Simulation summary

## rubidium sulfide in P4_2/mnm, No. 136
PBEsol results
volume: 46 Å³/atom
measured: Rb2S (Fm-3m): volume 37.31 Å³/atom (diffraction)

## Cs2Sb2STe3 in P1
AM05 results
volume: 46 Å³/atom

## InAgAu2 in P4/mmm, No. 123
LDA results
volume: 17 Å³/atom

## HgZn3S2Se2 in Pm
r2SCAN results
volume: 23 Å³/atom

## CsLi2F3 in Immm
HSE06 results
volume: 14 Å³/atom

## Li3Sb in Fm-3m
SevenNet-0 (machine-learned potential) results
volume: 18 Å³/atom
measured: volume 17.64 Å³/atom (diffraction)

## LaYO3 in P-6m2
SevenNet-l3i5+D3(BJ) (machine-learned potential) results
volume: 20 Å³/atom

## ordered Cd0.4Zn0.6O in Cm, No. 8
BEEF-vdW results
volume: 14 Å³/atom

## Al5Nb in Cm, No. 8
SevenNet-l3i5 (machine-learned potential) results
volume: 16 Å³/atom

## ordered Mg0.4Cd0.6Te in I-4m2, No. 119
WC results
volume: 34 Å³/atom

## ordered In0.5Ga0.5Sb in R3m, No. 160
HISS results
volume: 31 Å³/atom

## PdV in Pmma, No. 51
r2SCAN results
volume: 14 Å³/atom

## AlGa3NSb2As in Pm, No. 6
HISS results
volume: 21 Å³/atom

## GaNiAs in F-43m, No. 216
OFR2 results
volume: 15 Å³/atom

## KLiCdS2 in I-4m2
PBEsol results
volume: 22 Å³/atom

## MnCr2Ta in F-43m, No. 216
PBEsol results
volume: 13 Å³/atom